Simulation summary

crystal & symmetry & case & functional & remark & result & experiment \\
\hline
Al$_3$CuAg (11$\bar{2}$0) surface & P3m1, No. 156 & 6.3-Å-thick slab & PBEsol & - & surface energy 0.99 J/m² & - \\
TaAgS$_3$ (001) surface & Pnma, No. 62 & 18.4-Å-thick slab & PBEsol & - & electron affinity 5.30 eV & - \\
Si & C2/m & (001) surface, 20.4 Å film, hydrogen-capped & PBE & - & ionization energy 4.56 eV & - \\
Ga$_2$In$_2$K (100) surface & I4/mmm, No. 139 & 6.9-Å-thick slab & r2SCAN & doubtful: it includes the strain energy of another functional's geometry & surface energy 0.56 J/m² & - \\
rock-salt NaH (110) surface & - & 10.2-Å-thick slab & LDA & - & electron affinity 1.33 eV & - \\
Ru$_2$Hf$_2$AsP & P$\bar{6}$, No. 174 & substitutional Si impurity at the As site (next to 6 Hf and 3 Ru), on 1 of 6 sublattice sites & PBE & doubtful: it includes the strain energy of another functional's geometry & substitution energy -0.41 eV & - \\
MoSTe & R3m, No. 160 & two-dimensional structure, 2L & r2SCAN & doubtful & ionization energy 6.05 eV & - \\
ScTe2Sb3Se & R3m & (11-20) surface, 8.3 Å film & PBE & - & surface energy -0.14 J/m² & - \\
CuLi$_2$O$_2$ & Immm, No. 71 & - & LDA & - & density of states within about 0.2 eV of the Fermi level 0.196 states/eV per atom; spin polarisation near the Fermi level -4.96 %; largest spin moment on one atom 0.485 μB & ordered moment = 0.96 μB (for Cu, with the whole moment ascribed to copper, at 1.5 K, by neutron diffraction, on a powder) \\
CuMnAs & P4/nmm & - & PBEsol & not the ground state & density of states within about 0.2 eV of the Fermi level 0.664 states/eV per atom; spin polarisation near the Fermi level -19.94 %; largest spin moment on one atom 2.923 μB & CuMnAs (tetragonal Cu2Sb type, P4/nmm): ordered moment = 3.6 μB (film, for Mn, 300 K, neutron diffraction) \\
Cr$_2$Nb$_2$CN (110) surface & P4mm, No. 99 & 6.4-Å-thick slab & PBE & doubtful & theoretical band gap 0.00 eV & - \\
SnSi$_3$Ge$_4$ & I2$_1$2$_1$2$_1$, No. 24 & neutral Ge-site vacancy (next to 2 Si and 2 Sn), 32-atom supercell & r2SCAN & - & theoretical gap between filled and empty levels 0.000 eV & - \\
InP (110) surface & - & 4.2-Å-thick slab & HSE06@PBE & - & theoretical smallest direct gap 2.470 eV & bulk InP (F-43m): band gap = 1.35 eV (300 K) \\
C49 TiSi$_2$ (001) surface & - & 8.9-Å-thick slab & PBE & - & mean distance to the nearest neighbour 2.482 Å; distance between the film's outermost nuclei 7.407 Å; shortest distance between two atoms 2.373 Å & - \\
AgCuBr$_2$ & P$\bar{4}$m2, No. 115 & - & PBE0 & doubtful: it includes the strain energy of another functional's geometry & energy of mixing from AgBr and CuBr in the F-43m structure 7.467 meV/atom & - \\
Cd5Se4S & F222 & - & PBE & - & lattice constant a 6.148 Å; lattice constant b 6.150 Å; lattice constant c 30.72 Å; density 5.205 g/cm³; mean distance to the nearest neighbour 2.653 Å; mean distance from S to its 4 nearest neighbours 2.593 Å & - \\